Ga5N4P (space group Imm2) was studied in optB86b-vdW (remark: doubtful: it includes the strain energy of another functional's geometry), where its E$_{form}$ equals -0.46 eV per atom.
O$_{10}$TaV$_{3}$ (space group P1) was studied in r²SCAN, where its mean atomic volume equals 10.8 Å^3/atom.
Within HSE06, NbTaV (space group Imma) (+1.5% shear strain between [100] and [001]) (remark: without LO-TO splitting) is found to have a maximum zone-center phonon frequency (no LO-TO splitting) of 316 1/cm.
SSc$_{2}$Se$_{3}$Tl$_{2}$ (space group P3m1) was studied in r²SCAN, where its hole effective mass (harmonic mean over directions) equals 0.291 m₀.
Within SevenNet-0 (machine-learned potential), CuGaHg$_{2}$Se$_{4}$ (space group I$\bar{4}$) (+1.5% [110]/[001] shear strain) (remark: without LO-TO splitting) is found to have a maximum zone-center phonon frequency (no LO-TO splitting) of 216 1/cm.
Within r²SCAN, AlBiGaP (space group P$\bar{4}$m2) is found to have an E$_{form}$ of -0.20 eV per atom.
Within optB88-vdW, ordered InP$_{0.6}$Sb$_{0.4}$ (space group R3m) is found to have a mean atomic volume of 30.7 Å^3/atom.
Within PBEsol, Ga5AlN2P4 (space group P3m1) is found to have a compression modulus of 99 GPa.
ordered CdS$_{0.75}$Te$_{0.25}$ (space group Cm) (under uniaxial strain of -1.5% in the [100] direction, other dimensions fixed) was studied in r²SCAN (remark: without LO-TO splitting), where its maximum zone-center phonon frequency (no LO-TO splitting) equals 285 1/cm.
sulfur dioxide (space group Aea2) was studied in r²SCAN+D3(BJ), where its lowest ω$_{opt}$(Γ) (< 0 if imaginary) equals 67.17 1/cm.
Within r²SCAN, vanadium(III) sulfide (space group R$\bar{3}$c) (at 4 gigapascals) (remark: without LO-TO splitting) is found to have a maximum zone-center phonon frequency (no LO-TO splitting) of 450 1/cm.
Within HSE06, ordered MgP$_{0.5}$As$_{1.5}$ (space group Cmc2$_{1}$) is found to have a calculated bandgap energy of 1.30 eV.
Ag2HgCl2Br2 (space group C2) (+1.12% shear strain between [001] and [010]) was studied in PBEsol (remark: doubtful), where its average electronic part of the relative permittivity equals 4.525 and its isotropically averaged refractive index n(λ → ∞) equals 2.127.
Within PBEsol, C$_{4}$HfNbSi$_{2}$ (space group P3m1) (-1.5% (0001) biaxial strain) is found to have a N(E) within ~0.2 eV of E$_{F}$ of 0.388 states/eV per atom, a strain energy per atom of 6.320 meV per atom and an average in-plane normal stress (+ tensile, − compressive) of -5.477 GPa.
CuGe$_{2}$LaMn (space group I$\bar{4}$m2) was studied in PBEsol+SOC, where its net magnetization equals 0.68 μB per atom.
Cu$_{2}$PtRh (space group Cmmm) was studied in PBEsol (remark: without LO-TO splitting), where its maximum zone-center phonon frequency (no LO-TO splitting) equals 263 1/cm.
MoV$_{4}$ (space group R$\bar{3}$m) (at 16 gigapascals) was studied in HSE06 (remark: doubtful: the k-mesh, or the interpolation on it, may be too coarse), where its lowest ω$_{opt}$(Γ) (< 0 if imaginary) equals 215.3 1/cm.
Al$_{4}$As$_{2}$GaN$_{3}$ (space group C2) was studied in PBEsol, where its effective mass of electrons equals 0.30 m₀.
Within MACE-MPA-0 (machine-learned potential), rock-salt zirconium nitride (space group Fm$\bar{3}$m) (+4.5% [001]/[110] shear strain) (remark: without LO-TO splitting) is found to have a maximum zone-center phonon frequency (no LO-TO splitting) of 414 1/cm.
Within r²SCAN, PdSi2 (space group Fm-3m) is found to have a mean atomic volume of 16.0 Å^3/atom.
Within AM05, Ru3Ni2 (space group Cmmm) (remark: doubtful: it includes the strain energy of another functional's geometry) is found to have an E$_{form}$ of 0.16 eV per atom.
AlHfIrRu (space group F$\bar{4}$3m) was studied in HSE06, where its mean atomic volume equals 15.1 Å^3/atom.
TiW2Ru (space group Immm) was studied in r²SCAN, where its N(E) within ~0.2 eV of E$_{F}$ equals 0.554 states/eV per atom, its avg. Fermi velocity v$_{F}$ equals 5.483 10⁵ m/s, its unscreened plasma energy averaged over polarisation directions equals 5.737 eV and its direction-averaged ρλ equals 9.703 10⁻¹⁶ Ω m².
CuMoNiTi$_{3}$ (space group I4/mmm) (-1% (110) biaxial strain) was studied in HSE06, where its N(E) within ~0.4 eV of E$_{F}$ equals 0.777 states/eV per atom, its strain energy per atom equals 1.575 meV per atom and its average in-plane normal stress (+ tensile, − compressive) equals -1.934 GPa.
B5N3PAs (space group Imm2) (at 4 GPa) was studied in r²SCAN, where its a equals 2.851 Å, its cell length b equals 2.861 Å, its unit-cell parameter c equals 20.13 Å, its crystal density equals 4.084 g/cm^3, its nearest-neighbor distance averaged over all atoms equals 1.720 Å and its distance from boron to the closest atom in its first coordination shell equals 1.653 Å.
Experiment gives unstrained BAs (F-43m) a volume of 13.63 Å³/atom (diffraction). Within PBEsol, wurtzite BAs (space group P63mc) (+1% biaxial strain in the (10-10) plane) is found to have a mean atomic volume of 13.9 Å^3/atom.
CCuHf$_{2}$ (space group P6$_{3}$/mmc) was studied in HSE06, where its N(E) within ~0.2 eV of E$_{F}$ equals 0.516 states/eV per atom.
YGaF6 (space group Fm-3m) was studied in WC, where its calculated bandgap energy equals 6.80 eV.
Within BEEF-vdW, iridium monoboride (space group I4$_{1}$md) is found to have a N(E) within ~0.2 eV of E$_{F}$ of 0.399 states/eV per atom, an avg. Fermi velocity v$_{F}$ of 3.176 10⁵ m/s, an unscreened plasma energy averaged over polarisation directions of 3.526 eV, a free-carrier plasma energy in the c direction of 4.399 eV, a direction-averaged ρλ of 17.39 10⁻¹⁶ Ω m² and an in-plane ρ$_{0}$ × λ (⊥ c) of 20.51 10⁻¹⁶ Ω m².
Within rVV10, 1T-ZrTe2 (space group P-3m1) (+3% uniaxial strain along [11-20]) (remark: without LO-TO splitting) is found to have a maximum zone-center phonon frequency (no LO-TO splitting) of 199 1/cm.
Within BLYP, Al$_{2}$La$_{2}$Se$_{3}$Te (space group Pm) (remark: doubtful: it includes the strain energy of another functional's geometry) is found to have an E$_{form}$ of -1.37 eV per atom.
Hf3ZrIr4As4 (space group P-43m) was studied in AM05, where its transverse elastic wave velocity in the polycrystal equals 2.273 km s⁻¹ and its elastic-constant Debye temperature T$_{D}$ equals 286.8 K.